DFT results

We ran HSE03 on Cr3S4-type Co3Se4 and found that its calculated band gap is 0.00 eV.
We ran r2SCAN on a trigonal Zn2CdMgS4(11-20) slab in P3m1, #156 (5.9 Å slab) and found that its calculated band gap is 3.04 eV.
We ran LDA on a sheet of monoclinic MoNbS4 in Cm, #8 (2 ML) and found that its calculated band gap is 0.00 eV.
We ran rev-vdW-DF2 on a sheet of rhombohedral Tl2O in R-3m, #166 (layer count 1) and found that its calculated band gap is 0.81 eV.
Measurements on bulk C (phase not stated) find a band gap of 5.2 eV. We ran HSE06@PBE on the (0001) face of lonsdaleite (C) in P6_3/mmc, #194 (H-passivated thin film, t = 8.3 Å) and found that its calculated band gap is 3.23 eV.
When a sheet of Hf3S4Se2 in Cm (2 layers) is calculated with HSE06@PBE, the calculated band gap is 1.58 eV.
When a (010) film of In2Mg (film thickness ca. 9 Å, Miller indices {001} in the underlying tetragonal lattice, Ga substitution at the outermost In positions) is calculated with LDA, the calculated band gap is 0.00 eV.
We ran RPBE+D3 on a sheet of MgSn3O4 in Amm2 (2 layers) and found that its calculated band gap is 1.48 eV.
Measurements on Sb2Se3 (Pnma) find a band gap of 1.2 eV (300 K). When Sb2Se3 in Pnma is calculated with HSE06+D3(BJ), the calculated band gap is 1.23 eV.
When WNbO4 in P-421m is calculated with HSE06, the calculated band gap is 0.00 eV.
We ran HSE06@PBE on trigonal GaBP2 in P3m1, #156 and found that its calculated band gap is 1.03 eV.
When zircon-type BNbO4 is calculated with HSE06@PBE, the calculated band gap is 4.86 eV.
Measurements on bulk SiC (cubic 3C zincblende, F-43m) find a band gap of 2.4 eV. We ran HSE06@PBE on a β-SiC(1 1 0) slab (H-passivated thin film, t = 6.2 Å) and found that its calculated band gap is 3.45 eV.
We ran HSE06@PBE on the (10-10) surface of BaCa2F6 in P-3m1 (7.0 Å film) and found that its calculated band gap is 7.87 eV.
As measured, CdO (Fm-3m) has an optical gap of 2.29 eV (polycrystal, direct, Burstein-shifted, electron concentration 0.9 to 1.6e20 cm-3, photocurrent quantum yield spectra). We ran r2SCAN+rVV10 on the (001) surface of CdO in P42/mnm (5.4 Å film) and found that its calculated band gap is 0.69 eV.
In the lab, BN (P-6m2) shows an optical gap of 5.83 eV (film, 1 layer, UV-vis absorption). When a sheet of hexagonal BN in P-6m2, #187 (4 ML) is calculated with AM05, the calculated band gap is 4.26 eV.